Simulation summary

wurtzite aluminum nitride (space group P6_3mc, #186) was studied in GGA-PBE (remark: without LO-TO splitting), where its highest-frequency Γ mode without LO–TO splitting equals 710 cm^-1. Experiment gives AlN (F-43m) a highest zone-centre phonon of 646 cm⁻¹ (film, infrared spectroscopic ellipsometry).